Computed values

compound & space group & case & functional & remark & result & experiment \\
\hline
orthorhombic BiInCdMg & Pmmm, No. 47 & -2.4% uniaxial strain along [001], other dimensions held & vdW-DF-C09 & doubtful: the differences between the cells may be largely numerical noise or rounding; without LO-TO splitting & top zone-centre optical mode 197 cm⁻¹ & - \\
monoclinic AlCuSSe & Cc, No. 9 & - & r²SCAN & - & formation energy from the elements -0.87 eV per atom & - \\
ScZn3InO6 & R3m & - & HSE12s+SOC & - & calculated bandgap 3.43 eV & - \\
rhombohedral Cd$_{5}$SeTe$_{4}$ & R3m, No. 160 & -2% biaxial strain in the (0001) plane & GGA-PBEsol & - & calculated minimum direct energy gap 0.285 eV & unstrained Cd5SeTe4 (alloy, F-43m): band gap = 1.43 eV (photoluminescence) \\
CoNi3Si8 & Pm-3m & - & r²SCAN & - & λ$_{ep}$ 0.162; conduction-electron mean free path at room temperature 29.82 nm & - \\
cubic ZrGe & F$\bar{4}$3m, No. 216 & - & LDA & - & formation energy from the elements 0.29 eV per atom & - \\
tetragonal IrMo$_{2}$Si$_{3}$ & P4/mmm, No. 123 & - & HSE06 & - & mean atomic volume 13.4 A^3/atom & - \\
BaLa2ZrO6 & R3 & - & r²SCAN & - & formation energy from the elements -3.52 eV per atom & - \\
orthorhombic AlGa$_{3}$NP$_{3}$ & Pmm2, No. 25 & - & PBEsol0 & - & calculated bandgap 2.15 eV & - \\
tetragonal GaNaO$_{2}$ & I$\bar{4}$2d, No. 122 & - & HSE06 & - & calculated bandgap 4.51 eV & - \\
orthorhombic Zn$_{2}$HgCdS$_{4}$ & Amm2, No. 38 & - & PET-OMat-S (machine-learned potential) & without LO-TO splitting & top zone-centre optical mode 298 cm⁻¹ & - \\
α-SnS & - & -1.5% uniaxial strain along [010] & HSE06 & - & maximum distance from S to its first-shell neighbors 2.631 Å; average transverse strain 0.780 % & - \\